How well do first-principles methods describe Rb3Fe2Se4 (Pnma)?

Volume
- calculated, r²SCAN+rVV10: 29.82 Å³/atom
- lab: 30.38 Å³/atom (294 K, diffraction)